{"compound": "rhombohedral Na₂AgYBr₆", "space_group": "R3", "method": "r2SCAN+rVV10", "V/N [Å^3/atom]": 29.2}
{"compound": "monoclinic Co₃PtSe₈", "space_group": "C2/m", "method": "r2SCAN+rVV10", "formation energy from the elements [eV atom⁻¹]": -0.34}
{"compound": "hexagonal TiMoGaC", "space_group": "P6₃mc", "method": "r²SCAN", "V/N [Å^3/atom]": 13.3}
{"compound": "trigonal Ti₃VS₆", "space_group": "P3̄1c", "method": "r²SCAN", "elastic modulus c11 [GPa]": 167, "elastic modulus c12 [GPa]": 36.0, "elastic modulus c13 [GPa]": 40.2, "elastic modulus c33 [GPa]": 121, "elastic modulus c44 [GPa]": 60.5, "elastic modulus c15 [GPa]": 2.7}
{"compound": "cubic Rh₃Bi", "space_group": "Pm3̄m", "method": "r²SCAN", "Im ε_inter at ħω = 0.5 eV": 18, "Im ε_inter at ħω = 0.75 eV": 24, "Im ε_inter at ħω = 1 eV": 36, "Im ε_inter at ħω = 1.25 eV": 49, "Im ε_inter at ħω = 1.5 eV": 37, "Im ε_inter at ħω = 2 eV": 59}
{"compound": "monoclinic Ba₃InP", "space_group": "C2/m", "method": "r2SCAN+rVV10", "smallest indium–indium separation d_min [angstrom]": 2.90, "first-neighbor distance r(Ba–P) [angstrom]": 3.06}
{"compound": "orthorhombic CaYAgTeSe₂", "space_group": "Cmcm", "method": "HSE", "computed band gap [eV]": 1.61}
{"compound": "Ba2AlSbSe5", "space_group": "Cmc21", "method": "HSE", "computed band gap [eV]": 1.92}
{"compound": "hexagonal CsMnBr₃", "space_group": "P6₃/mmc", "method": "r2SCAN+U+rVV10", "average on-site plus induced spin moment μ_s per Mn [μB]": 5}
{"compound": "P", "space_group": "Pmna", "method": "r2SCAN+rVV10", "electronic density of states at the Fermi level N(E_F) [per eV per atom]": 0.009}
{"compound": "Y4Ru2Rh", "space_group": "R-3m", "method": "r²SCAN", "real part of the dielectric constant at a wavelength of 633 nm": -4.5, "optical dielectric constant (imaginary part, 633 nm)": 16}
{"compound": "GeNbS3", "space_group": "Pnma", "method": "r2SCAN+rVV10", "spectral width of the hyperbolic regime [eV]": 0.38, "average imaginary part of the interband relative permittivity (800–2500 nm)": 9.2}
{"compound": "monoclinic Li₅ThO₅", "space_group": "C2/m", "method": "HSE", "computed band gap [eV]": 0.43}
{"compound": "Y2AuGe", "space_group": "P21/m", "method": "r²SCAN", "V/N [Å^3/atom]": 23.8}
{"compound": "rhombohedral SrBi₂FeO₆", "space_group": "R3", "method": "HSE", "largest sphere-integrated Fe moment magnitude [μB]": 4.01, "largest sphere-integrated Bi moment magnitude [μB]": 0.11}
{"compound": "KCoSnO4", "space_group": "P2/m", "system": "119Sn Mössbauer spectrum", "method": "r²SCAN", "δ_IS (Sn, rel. to CaSnO₃ or SnO₂) [mm/s]": 0.39, "Sn Mössbauer ΔE_Q [mm/s]": -0.83, "zz component of the Sn electric-field-gradient tensor in its principal axis system [×10²¹ V/m²]": 9.77, "asymmetry parameter of the electric field gradient at Sn": 0.40}
{"compound": "Na2CaGe6O14", "space_group": "C2", "method": "r²SCAN", "hole effective mass along c [mₑ]": 3.5, "hole effective mass along [010] [mₑ]": 4.3}
{"compound": "triclinic C₁₇H₁₄AuClN₂", "space_group": "P1̄", "method": "r2SCAN+rVV10", "n(C 2p) per atom summed over filled states": 2.8, "occupied C 2p band center relative to the valence band maximum [eV]": -5.15, "n(Cl 3p) per atom summed over filled states": 5.6, "occupied Cl 3p band center relative to the valence band maximum [eV]": -2.30}
{"compound": "monoclinic La₂Ni₅Al₅", "space_group": "Pm", "method": "r²SCAN", "V/N [Å^3/atom]": 16.2}
{"compound": "Pd8CuP2", "space_group": "C2/m", "method": "r²SCAN", "n(Pd 4d) per atom summed over filled states": 9.2, "barycentre of the filled part of the Pd 4d band referenced to the Fermi energy [eV]": -3.02, "n(Cu 3d) per atom summed over filled states": 9.8, "barycentre of the filled part of the Cu 3d band referenced to the Fermi energy [eV]": -1.87, "n(P 3p) per atom summed over filled states": 3.4, "barycentre of the filled part of the P 3p band referenced to the Fermi energy [eV]": -5.65}
{"compound": "rhombohedral LaPd₄ZnAl₂", "space_group": "R3̄m", "method": "r²SCAN", "absorption cross section per unit volume of a small sphere in water from 400 to 700 nm [μm²/μm³]": 29, "absorption cross section per unit volume of a small sphere in water from 700 to 1350 nm [μm²/μm³]": 3.4}
{"compound": "CuMnPdO4", "space_group": "Imma", "method": "HSE", "computed band gap [eV]": 0.73}
{"compound": "orthorhombic PbCN₂", "space_group": "Pnma", "method": "r2SCAN+rVV10", "m_h* along a [mₑ]": 0.43, "hole effective mass along [010] [mₑ]": 1.6, "hole effective mass along c [mₑ]": 2.4}
{"compound": "Fe2Ni5Al", "space_group": "I4/mmm", "method": "r2SCAN + spin-orbit coupling", "total spin magnetisation (μ₀M_spin) [T]": 1.03}
{"compound": "triclinic La₃CoSn", "space_group": "P1̄", "method": "r²SCAN", "K_0 [GPa]": 44}
{"compound": "monoclinic BaPdO(AsO₄)", "space_group": "C2/c", "method": "r²SCAN", "spacing between the uppermost valence band and the next one of like spin [eV]": 0.10}
{"compound": "CsCrOsO6", "space_group": "P312", "method": "r²SCAN", "zz component of the Cs electric-field-gradient tensor in its principal axis system [×10²¹ V/m²]": -11.9, "asymmetry parameter of the electric field gradient at Cs": 0.02, "absolute value of the nuclear quadrupole coupling constant of cesium [MHz]": 0.984, "max. NQR freq. (Cs) [MHz]": 0.211, "zz component of the Cr electric-field-gradient tensor in its principal axis system [×10²¹ V/m²]": 0.42, "asymmetry parameter of the electric field gradient at Cr": 0.72}
{"compound": "orthorhombic PbSc₂S₄", "space_group": "Pnma", "method": "r²SCAN", "elastic modulus c11 [GPa]": 103, "elastic modulus c12 [GPa]": 40.8, "elastic modulus c13 [GPa]": 55.4, "elastic modulus c22 [GPa]": 137, "elastic modulus c23 [GPa]": 53.5, "elastic modulus c33 [GPa]": 136}
{"compound": "orthorhombic V₁₂IrSi₃", "space_group": "Pmmm", "method": "r²SCAN", "smallest vanadium–vanadium separation d_min [angstrom]": 2.28, "first-neighbor distance r(V–Si) [angstrom]": 2.60, "first-neighbor distance r(V–Ir) [angstrom]": 2.61}
{"compound": "rhombohedral Li₈OBr₃Cl₃", "space_group": "R3̄m", "method": "r²SCAN", "E_above_hull [meV per atom]": 36, "atomisation energy per atom [eV atom⁻¹]": 3.44, "D_calc [g/cm³]": 2.52}
{"compound": "cubic Zr₃Ag", "space_group": "Pm3̄n", "method": "r²SCAN", "unscreened free-carrier plasma energy ħω_p [eV]": 3.97, "lowest bulk plasmon energy [eV]": 15.45, "negative of the ratio of the real to the imaginary part of the permittivity at 633 nm": 0.59, "total solar absorptance of an opaque surface [%]": 33, "daylight transmission at 10 nm thickness [%]": 21, "average imaginary part of the interband relative permittivity (800–2500 nm)": 48}
{"compound": "rhombohedral Cr₂O₃", "space_group": "R3̄c", "method": "HSE", "computed smallest direct gap [eV]": 4.56, "measured": "Cr2O3 (corundum, R-3c): smallest direct gap 3.2 eV (film, 300 K, UV-Vis-IR absorption)"}